Calculated properties

ordered In0.5Ga0.5Sb (P3m1, no. 156) / PET-OMat-S+D3(BJ) (machine-learned potential) (remark: without LO-TO splitting) / maximum zone-center phonon frequency (no LO-TO splitting) 207 cm^-1
GeSnO4 (P-4m2) / revPBE / atomic volume 11.5 Å³/atom
Al4TeSeS2 (P3m1) / rVV10 / E_f -0.73 eV atom⁻¹
SiC (P-6m2) / GFN1-xTB (tight binding) / DOS within ~0.2 eV of EF 0.403 states/eV per atom / average Fermi velocity 5.711 10⁵ m/s / total energy per atom referenced to the zinc-blende (B3) structure 1372 meV atom⁻¹
trigonal Se, +2% uniaxial strain along [11-20] / MACE-MPA-0+D3(BJ) (machine-learned potential) / atomic volume 28.9 Å³/atom; vs observed: unstrained Se (P3121): volume = 27.26 Å³/atom (diffraction)
MnFeCo3Ni3 (R-3m, no. 166), +1.5% biaxial strain in the (0001) plane, other dimensions held / DFT (PBEsol) / computed energy gap 0.00 eV
chalcopyrite MgGeP2 / GLLB-SC / electron band mass 0.46 m_0
zinc-blende SiGe (F-43m) / DFT (PBEsol) / computed energy gap 0.46 eV; vs observed: Si0.5Ge0.5 (alloy, amorphous): optical gap = 1.45 eV (film, hydrogenated a-Si,Ge:H, about 50 at.% Ge, glow discharge, Tauc plot)
LaYSc2O6 (P-3m1, no. 164) / r2SCAN meta-GGA / E_f -3.82 eV atom⁻¹
LaLuNb2O8 (I-4, no. 82) / DFT (PBE) (remark: doubtful) / hole eff. mass (directional harmonic avg.) 2.191 m_0
delta1-MoN / DFT (PBEsol) / E_f -0.55 eV atom⁻¹; vs observed: MoN (phase not stated): formation enthalpy = -17 kcal/mol
AgAlTe2 (P-3m1, no. 164), +1.5% biaxial strain in the (0001) plane / DFT (PBEsol) / computed energy gap 0.00 eV; vs observed: unstrained AgAlTe2 (chalcopyrite, I-42d): band gap = 2.2 eV
NbMoS4 (P-6m2) / GFN1-xTB (tight binding) / atomic volume 17.0 Å³/atom
MoS2, freestanding sheet, -0.8% biaxial strain in its plane / revPBE / electron affinity (EA) 3.87 eV
TiSiN2O (Cc, no. 9) / DFT (PBEsol) (remark: doubtful) / electron band mass 4.55 m_0
LaYCo4Cu4As4 (Pm, no. 6) / DFT (PBEsol) / net spin moment 0.13 μB per atom
NaLuTi2O6 (Amm2, no. 38) / r²SCAN+rVV10 / electron band mass 1.87 m_0
Hf2Sn2TeS3Se4, sheet / DFT (PBEsol) / E_vac − E_VBM 5.89 eV
ZrTiSn2S8 (C2/m, no. 12), -1.2% biaxial strain in the (001) plane / r2SCAN meta-GGA / strain energy per atom 2.401 meV atom⁻¹ / mean biaxial stress (tension positive) -1.337 GPa
In2GaAs3 (Imm2, no. 44) / AM05 / atomic volume 26.4 Å³/atom
InGaO3 (Cm, no. 8), -1.5% biaxial strain in the (100) plane / DFT (PBE) / atomic volume 12.5 Å³/atom; vs observed: unstrained InGaO3 (P63/mmc): volume = 11.42 Å³/atom (diffraction)
Ni (Fm-3m, no. 225) / DFT (PBEsol) / incompressibility 231 GPa; vs observed: bulk modulus = 177 GPa (polycrystal, 293 K, soft)
wurtzite GaAs / DFT (PBEsol) (remark: without LO-TO splitting) / maximum zone-center phonon frequency (no LO-TO splitting) 264 cm^-1; vs observed: GaAs (P63mc): highest zone-centre phonon = 267 cm⁻¹ (nanostructure, Raman scattering at room temperature)
WHf3Se2Te6 (P3m1, no. 156), on the lattice of WMo3Se2Te6 / revPBE / DOS within ~0.4 eV of EF 0.590 states/eV per atom
ordered Ga1.5Al0.5O3 (R3, no. 146), -1.5% biaxial strain in the (0001) plane / DFT (PBE) / lattice parameter a 4.926 Å / lattice parameter c 13.64 Å / theoretical density 5.772 g/cm3 / average nearest-neighbor distance ⟨dNN⟩ 1.911 Å / shortest bond length from O to its first coordination sphere 1.881 Å / distance from oxygen to the furthest atom in its first coordination sphere 2.115 Å
HfZr2Ni3Al3 (Amm2), +1.5% biaxial strain in the (001) plane / MACE-MPA-0 (machine-learned potential) / atomic volume 16.2 Å³/atom
θ-CuGa2 (P4/mmm, no. 123), +1.5% uniaxial strain along [110] / DFT-LDA / DOS within ~0.2 eV of EF 0.245 states/eV per atom / average Fermi velocity 11.30 10⁵ m/s / strain energy per atom 1.509 meV atom⁻¹ / σ_uniaxial (tensile > 0) 2.148 GPa
BaSrNb2O6 (Fm-3m, no. 225) / DFT-LDA / atomic volume 12.9 Å³/atom
PbZrO3 (Pm-3m, no. 221), at 5 GPa / BLYP / computed energy gap 2.43 eV
Ge2InSbTe5 (R3m, no. 160) / revTPSS (remark: doubtful: it includes the strain energy of another functional's geometry) / E_f -0.15 eV atom⁻¹
SnO2 (Fd-3m, no. 227), at 1.5 GPa / DFT (PBE) / computed minimum direct band gap 1.591 eV; vs observed: SnO2 (P42/mnm): band gap = 3.6 eV (n-type)
CoPd3 (P4/mmm, no. 123) / DFT (PBEsol) / lattice parameter a 3.130 Å / lattice parameter c 5.651 Å / theoretical density 11.35 g/cm3 / average nearest-neighbor distance ⟨dNN⟩ 2.602 Å / shortest bond length from Pd to its first coordination sphere 2.577 Å / distance from palladium to the furthest atom in its first coordination sphere 3.130 Å